Computed values

triclinic Br4 Cl5 Cs3 P2 in P1 by r2SCAN => calculated band gap E$_{g}$ 2.09 eV
NiBr2 in R-3m, sheet, 3 layers by HSE03 => calculated band gap E$_{g}$ 2.97 eV; vs experiment: NiBr2 (R-3m): band gap 3.4 eV (film, 1 layer, 6 K, constant-current STS)
arsenopyrite-type RuSbTe in P2$_{1}$/c by LDA => calculated band gap E$_{g}$ 0.68 eV; vs experiment: band gap 0.5 eV
NaTl-type LiZn by r2SCAN => calculated band gap E$_{g}$ 0.00 eV
tetragonal In1 N4 Sc2 Y1 in I$\bar{4}$m2, (100)-oriented surface, thickness t = 11.5 Å by LDA => calculated band gap E$_{g}$ 0.96 eV
Bi5 Sb1 Se9, freestanding sheet by LDA => calculated band gap E$_{g}$ 0.57 eV
rhombohedral ordered ZnS$_{0.5}$Se$_{0.5}$ in R3m, (11$\bar{2}$0)-oriented surface, thickness t = 3.9 Å by PBE0@PBE => calculated band gap E$_{g}$ 4.44 eV
orthorhombic Pt1 Si2 Ti1 in Pmc2$_{1}$, (010)-oriented surface, thickness t = 9.4 Å by PBE => calculated band gap E$_{g}$ 0.00 eV
BAl2P2As in Imm2, (100) surface, 3.7 Å film by PBEsol => calculated band gap E$_{g}$ 1.83 eV
RbC2N3 in Pbcm by HSE06@PBE => calculated band gap E$_{g}$ 5.83 eV
Si3Ge3N8 in C2 by WC => calculated band gap E$_{g}$ 2.95 eV
cubic calcium hexaboride (CaB$_{6}$) in Pm$\bar{3}$m, (110)-oriented surface, thickness t = 11.7 Å by PBE => calculated band gap E$_{g}$ 0.00 eV; vs experiment: bulk CaB6 (Pm-3m): band gap 1.0 eV (at X point, approximate, ARPES)
β-gallium selenide by LDA => calculated band gap E$_{g}$ 0.62 eV; vs experiment: band gap 2.0 eV
orthorhombic Al4 As6 Ga1 In1 in C222 by HSE06@PBE => calculated band gap E$_{g}$ 1.97 eV
rhombohedral SbI3 in R-3, sheet, 2 layers by rev-vdW-DF2 => calculated band gap E$_{g}$ 2.06 eV; vs experiment: bulk SbI3 (R-3): band gap 2.2 eV
rhombohedral Ga1 In1 O3 in R32 by PBE => calculated band gap E$_{g}$ 1.38 eV; vs experiment: Ga1 In1 O3 (β-Ga2O3 type, C2/m): band gap 3.3 eV (approximate)
trigonal Cs3 I9 Pb2 Sn1 in P$\bar{3}$m1 by HSEsol => calculated band gap E$_{g}$ 1.40 eV
trigonal Al1 B1 N2 in P3m1 by PBEsol => calculated band gap E$_{g}$ 4.06 eV
orthorhombic La1 O1 S1 in Cmce by revTPSS => calculated band gap E$_{g}$ 1.61 eV; vs experiment: optical gap 2.56 eV (the onset of absorption within the sulphur pairs, at an unstated temperature, by diffuse reflectance, on a powder)
NaBiCl4 in C2/m, sheet, 2 layers by LDA => calculated band gap E$_{g}$ 2.61 eV
Cs2Y2Hg2SeS5 in Amm2 by r2SCAN => calculated band gap E$_{g}$ 2.26 eV
monoclinic Al2 Mo1 N6 W3 in Cm by optB88-vdW => calculated band gap E$_{g}$ 0.00 eV
orthorhombic chromium diantimonide (CrSb$_{2}$) in Pnnm, (001)-oriented surface, thickness t = 7.9 Å by PBEsol => calculated band gap E$_{g}$ 0.00 eV; vs experiment: bulk CrSb2 (Pnnm): band gap 0.16 eV (300 to 550 K, thermal gap, resistivity versus temperature)
MnWO4 in P2/c by HSE06 => calculated band gap E$_{g}$ 2.11 eV